Simulation summary

When MgZn₂Te₃ in Cc, no. 9 is calculated with r2SCAN+rVV10, the heat of formation is -0.68 eV atom⁻¹.
When MnFe4SiB2 in I4/mcm is calculated with r2SCAN, the heat of formation is -0.28 eV atom⁻¹.
We ran r2SCAN+rVV10 on Sc₂ZrN₃ in P2/m, no. 10 and found that its heat of formation is -2.23 eV atom⁻¹.
We ran r2SCAN+rVV10 on YbNiSb in F-43m, no. 216 and found that its heat of formation is -0.79 eV atom⁻¹.
When LiAlS₂ in I-42d, no. 122 is calculated with HSE06, the heat of formation is -1.43 eV atom⁻¹.
We ran r2SCAN on Hf₃CuN in Cmcm, no. 63 and found that its heat of formation is -0.95 eV atom⁻¹.
When MnCr2O4 in Fd-3m is calculated with r2SCAN+U, the heat of formation is -2.34 eV atom⁻¹.
When MgMo₂O₄ in F-43m, no. 216 (no spin) is calculated with r2SCAN+U, the heat of formation is -1.94 eV atom⁻¹.
When LiMg in Imma, no. 74 is calculated with r2SCAN+rVV10, the heat of formation is -0.05 eV atom⁻¹.
We ran r2SCAN on Zr₁₅TiO₃₂ in P1, no. 1 (no spin) and found that its heat of formation is -3.71 eV atom⁻¹.
We ran r2SCAN on β-HfMo₂O₈ in C2/c, no. 15 and found that its heat of formation is -2.55 eV atom⁻¹.
We ran r2SCAN on La₂Pd₂Ge in C2/c, no. 15 and found that its heat of formation is -0.91 eV atom⁻¹.
We ran r2SCAN on YNiZn in P-62m and found that its heat of formation is -0.42 eV atom⁻¹.
When In₄As₃P in P-43m, no. 215 is calculated with r2SCAN+rVV10, the heat of formation is -0.35 eV atom⁻¹.
We ran r2SCAN on ScZrSn in P4/nmm, no. 129 and found that its heat of formation is -0.55 eV atom⁻¹.
We ran r2SCAN on RhCuAl₂ in Cmme, no. 67 and found that its heat of formation is -0.75 eV atom⁻¹.
We ran r2SCAN on MnCo₄Ga₃ in Pmmm, no. 47 and found that its heat of formation is -0.20 eV atom⁻¹.
When wurtzite-stannite Cu₂CdGeS₄ in Pmn2₁, no. 31 is calculated with HSE06, the heat of formation is -0.54 eV atom⁻¹.
We ran r2SCAN+rVV10 on FeIn₂₄As₇Te₂₄ in Cm, no. 8 and found that its heat of formation is -0.33 eV atom⁻¹.
We ran r2SCAN on half-Heusler ZrRuSb and found that its heat of formation is -0.66 eV atom⁻¹.
We ran r2SCAN+U on YCu2O4 in C2/c and found that its heat of formation is -1.93 eV atom⁻¹.
When 1T-TaTe₂ in P-3m1, no. 164 is calculated with r2SCAN+D4, the heat of formation is -0.40 eV atom⁻¹.
When M-YTaO4 in C2/c is calculated with HSE06, the heat of formation is -3.39 eV atom⁻¹. In experiments on YTaO4 (C2/c), the formation enthalpy is -2067 kJ/mol (powder, 298 K, oxide melt solution calorimetry).
When CaPbTe2 in P4/mmm is calculated with r2SCAN+rVV10, the heat of formation is -1.20 eV atom⁻¹.
When marcasite-type FeP2 in Pnnm is calculated with r2SCAN, the heat of formation is -0.43 eV atom⁻¹. As measured, it has a formation enthalpy of -42 kcal/mol (298 K).
When NaCl-type NdBi is calculated with r2SCAN, the heat of formation is -1.21 eV atom⁻¹. Measurements on NdBi (Fm-3m) find a formation enthalpy of -53.2 kcal/mol (NaCl type).
We ran r2SCAN on Lu17Al6HfO36 in P1 and found that its heat of formation is -3.67 eV atom⁻¹.
We ran r2SCAN on Zr₂SiAsTe₂ in P-4m2, no. 115 and found that its heat of formation is -0.96 eV atom⁻¹.
When α-BiBr is calculated with r2SCAN+rVV10, the heat of formation is -0.53 eV atom⁻¹.
We ran r2SCAN on SrRh6Si4 in P-6m2 and found that its heat of formation is -0.92 eV atom⁻¹.
When KSrBiHfO₆ in F-43m, no. 216 is calculated with HSE06, the heat of formation is -2.25 eV atom⁻¹.
We ran r2SCAN on Cu₇Ge in Pmmn, no. 59 and found that its heat of formation is 0.01 eV atom⁻¹.